With vdW-DF3-opt2, we obtain for As<sub>8</sub>Ge<sub>4</sub>MgZn<sub>3</sub> (P1, no. 1) (using the MgZn<sub>3</sub>Si<sub>4</sub>As<sub>8</sub> cell parameters) a calculated min. direct gap of 0.310 eV.

Calculations on B<sub>2</sub>BaRh<sub>3</sub> (P6/mmm, no. 191) with r2SCAN+SOC yield a formation enthalpy of -0.48 eV atom⁻¹.

With revM06, we obtain for CuCN (R3m) (on the lattice of AgCN) a calculated bandgap energy of 6.55 eV.

Calculations on InTe (Fm-3m, no. 225) (uniaxial strain ε = -2% along [111]) with HISS yield a DOS near E<sub>F</sub> (about ±0.2 eV) of 0.434 states/eV per atom, an average Fermi velocity of 10.26 10⁵ m/s, a ΔE vs. the undeformed cell of 1.727 meV/atom and a uniaxial stress σ (positive in tension) of -0.671 GPa.

Calculations on InGeI2Br (Cm) with r²SCAN yield a volume per atom of 36.9 Å³/atom.

With r²SCAN, we obtain for Al<sub>2</sub>GaInP<sub>4</sub> (P-4m2, no. 115) a calculated bandgap energy of 1.89 eV.

Calculations on NiRuSc<sub>2</sub> (P4/mmm, no. 123) with vdW-DF-cx yield a DOS near E<sub>F</sub> (about ±0.2 eV) of 0.415 states/eV per atom.

Calculations on As<sub>2</sub>In<sub>5</sub>PSb<sub>2</sub> (C2/m, no. 12) with r²SCAN yield a volume per atom of 24.7 Å³/atom.

With PBEsol, we obtain for BeMgTe<sub>4</sub>Zn<sub>2</sub> (R3m, no. 160) (-2.4% equibiaxial strain in (10-10), other strain components zero) a lowest ω<sub>opt</sub>(Γ) (< 0 if imaginary) of 26.78 cm⁻¹.

Calculations on MgHg3SeSTe2 (Pm) with PBEsol yield a formation enthalpy of -0.36 eV atom⁻¹.

Calculations on InGaAl3N5 (R3m) with PBE0 yield a calculated min. direct gap of 2.973 eV.

With WC, we obtain for LuMo<sub>5</sub> (P4/mmm, no. 123) a DOS near E<sub>F</sub> (about ±0.2 eV) of 0.767 states/eV per atom.

With CHGNet 0.3.0 (machine-learned potential), we obtain for Au5Sn (R32) (-0.75% uniaxial strain along [0001]) a volume per atom of 19.1 Å³/atom. Experiment gives unstrained Au5Sn (R32) a volume of 17.88 Å³/atom (diffraction).

Calculations on MgZn4Se3Te2 (R3m) (+2% biaxial strain in the (0001) plane) with r²SCAN yield a volume per atom of 26.6 Å³/atom.

Calculations on AgGaTe<sub>2</sub> (I-42d, no. 122) (+2.4% shear deformation between [100] and [001]) with PET-OMAD-S+D3(BJ) (machine-learned potential) yield a lowest ω<sub>opt</sub>(Γ) (< 0 if imaginary) of 26.43 cm⁻¹.

Calculations on InMgNO (Pmc2<sub>1</sub>, no. 26) with HISS+SOC yield a volume per atom of 13.6 Å³/atom.